Within G0W0 with spin-orbit coupling, GeSi<sub>7</sub> (space group R-3m) is found to have a calculated band gap E<sub>g</sub> of 1.23 eV. Gd3ScO6 (space group R-3) (temperature: 300) was studied in DFT-HSE06 (remark: without scattering by spins), where its κ<sub>ph</sub> at 300 K along the most thermally conductive direction, from the BTE at the HSE06 level equals 10.00 W/mK, its isotropic average of κ<sub>l</sub> at 300 K in the absence of isotopic disorder (HSE06 Boltzmann transport calculation) equals 9.67 W/mK, its κ<sub>lat</sub> (a axis, 300 K, HSE06 BTE) equals 10.00 W/mK, its κ<sub>L</sub> along b at 300 K (BTE, HSE06) equals 10.00 W/mK and its c-axis lattice thermal conductivity at 300 K from the Boltzmann transport equation with HSE06 equals 8.81 W/mK. Cu2MnSiS4 (space group Pmn21) was studied in DFT-r2SCAN (remark: without LO-TO splitting), where its highest phonon wavenumber at q = 0 (without LO–TO splitting) equals 512 1/cm. Within Boltzmann equation in the hybrid HSE06, HgMgTe<sub>2</sub> (space group I-42d) (temperature: 300) is found to have a HSE06-BTE ⟨κ<sub>l</sub>⟩ at 300 K of 1.19 W/mK, a lattice thermal conductivity along the least conductive direction at 300 K (BTE, HSE06) of 1.19 W/mK, a κ<sub>L</sub>,max/κ<sub>L</sub>,min at 300 K (HSE06, BTE) of 1.02 and a mean relative phonon linewidth at 300 K (HSE06) of 3.1 %. The (131) face of Sn<sub>6</sub>Se<sub>5</sub> (space group C2/m) was studied in r²SCAN+rVV10, where its work function equals 3.99 eV. PtAs (space group P-3m1) was studied in r²SCAN with spin-orbit coupling, where its r2SCAN+SOC band gap equals 0.00 eV. Within DFT-r2SCAN, LuYO<sub>4</sub> (space group Cm) is found to have an incompressibility of 165 GPa. Ga<sub>3</sub>Zn<sub>2</sub>Nd<sub>2</sub> (space group Cmcm) (spin-orbit: if heavy) was studied in anisotropic Eliashberg theory in r²SCAN, where its anisotropic Eliashberg T<sub>c</sub> (r2SCAN, with any spin-orbit correction) equals 1.7 K. Cu6Zn3Sn3Se4S8 (space group Cm) (temperature: 300, mass of: S, mass: 97.0) was studied in Boltzmann equation in r²SCAN, with S's mass set to 97, where its r2SCAN Boltzmann-transport lattice thermal conductivity κ<sub>lat</sub> at 300 K, averaged over x, y and z, with the mass of one element artificially changed equals 6.18 W/mK, its lattice thermal conductivity along the most conductive direction at 300 K (BTE, r2SCAN, atomic mass of one element changed) equals 6.52 W/mK, its lattice thermal conductivity along the least conductive direction at 300 K (BTE, r2SCAN, one element's atomic mass modified) equals 5.60 W/mK, its κ<sub>lat</sub> anisotropy ratio (max/min) at 300 K from the r2SCAN phonon BTE with mass substitution on a single element equals 1.16, its direction-averaged κ<sub>L</sub> at 300 K without isotope scattering (r2SCAN phonon BTE, modified atomic mass for one element) equals 6.24 W/mK and its average frequency-normalised phonon broadening at 300 K from Boltzmann transport in r2SCAN with a modified mass for one element equals 2.07 %. Within AMSET without the carriers' screening of phonons (r²SCAN's bands fitted to HSE06's, with spin-orbit coupling), ZnMg<sub>5</sub>O<sub>6</sub> (space group C2/m) is found to have a relative contribution of polar optical phonons to electron scattering in the pure crystal at 900 K of 99 %, an n-type power factor anisotropy at 900 K (AMSET, best-axis peak over worst-axis value at the same doping) of 1.0, an n-type PF_max at 900 K (AMSET, best axis) of 2.1 μW/(cm K²), an electron conductivity σ<sub>n</sub> at 900 K (10¹⁹ electrons/cm³, AMSET) of 16 S/cm and an AMSET carrier mobility at an n-type doping level of 10¹⁹ cm⁻³ and T = 900 K of 10 cm2/V·s. Within r²SCAN+rVV10, ZrSnO3 (space group R-3) is found to have an E<sub>form</sub> of -2.70 eV/atom. TiHfN<sub>2</sub> (space group P6<sub>3</sub>/mmc) (temperature: 300, grain: 20) was studied in Boltzmann equation in the hybrid HSE06 (remark: without scattering by electrons; metallic, and in good metals electrons carry most of the heat; the lattice part leaves out scattering by electrons, so may be too high), where its HSE06-BTE ⟨κ<sub>l</sub>⟩ at 300 K equals 39.20 W/mK, its lattice thermal conductivity along the least conductive direction at 300 K (BTE, HSE06) equals 25.73 W/mK, its κ<sub>L</sub>,max/κ<sub>L</sub>,min at 300 K (HSE06, BTE) equals 1.78 and its isotropically averaged κ<sub>ph</sub> for 20 nm grains at 300 K at the HSE06 level equals 9.14 W/mK. ZnCa<sub>3</sub>Te<sub>4</sub> (space group P-43m) was studied in r²SCAN+rVV10, where its hydrostatic piezoelectric coefficient d<sub>h</sub> equals 0.0 pC/N, its highest piezoelectric charge constant in shear equals 29.95 pC/N and its max. thickness-shear k² equals 9.0 %. Ga<sub>2</sub>CS (space group I-42d) was studied in DFT-HSE06, where its calculated E<sub>g</sub>^dir equals 2.53 eV and its calculated E<sub>gap</sub> with SO coupling equals 2.51 eV. orthorhombic CrYO<sub>3</sub> was studied in DFT-HSE06, where its HSE06 I<sub>IR</sub> of the most intense line equals 668 km/mol per formula unit, its total IR intensity per unit volume (HSE06) equals 83.05 km/mol per Å³, its HSE06 IR intensity ratio I<sub>max</sub>/ΣI equals 15 % and its maximum phonon frequency ω<sub>max</sub> at Γ (HSE06, no NAC) equals 718 1/cm. Experimentally, Ga2MnSe4 (I-4) has a band gap of 2.5 eV (single crystal, 298 K, optical absorption edge). Ga<sub>2</sub>MnSe<sub>4</sub> (space group I-4) was studied in DFT-HSE06, where its calculated band gap E<sub>g</sub> equals 2.70 eV. AlCaGe<sub>2</sub> (space group P-3m1) was studied in r²SCAN, from the optical spectrum, where its free-carrier plasma frequency ω<sub>p</sub> equals 1.51 eV. Within DFT-r2SCAN, Zn<sub>3</sub>Au<sub>9</sub>Sr (space group C2/m) is found to have a magnetization M of 0.00 Bohr magnetons per atom. ZnBa<sub>2</sub> (space group I4/mmm) was studied in rev-vdW-DF2, where its magnetization M equals 0.00 Bohr magnetons per atom. Within DFT-PBEsol, Ru<sub>2</sub>Sc<sub>7</sub>Te<sub>2</sub> (space group Imm2) is found to have an incompressibility of 85 GPa. CaAu2 (space group Imma) was studied in r²SCAN+rVV10, where its median-to-maximum ratio of the plasma frequencies along the three principal axes equals 0.89, its integrated solar absorptance A<sub>sol</sub> of an optically flat surface equals 40 %, its visible light transmission (VLT) at 10 nm film thickness equals 33 %, its −ε<sub>1</sub>/ε<sub>2</sub> at 1550 nm equals 2.25, its reflectance at 1550 nm equals 90 % and its 1550 nm reflectivity contrast between light polarizations equals 5 points. Within r²SCANh, GaLa<sub>3</sub>O<sub>6</sub> (space group Cmc2<sub>1</sub>) (remark: without LO-TO splitting) is found to have a highest phonon wavenumber at q = 0 (without LO–TO splitting) of 653 1/cm. Within DFT-PBEsol, Ir<sub>2</sub>LaAs<sub>2</sub> (space group P4/nmm) is found to have an E<sub>form</sub> of -0.81 eV/atom. The (203) face of GaSc<sub>3</sub>S (space group Pnma) was studied in DFT-r2SCAN, where its surface formation energy equals 1.25 J/m^2.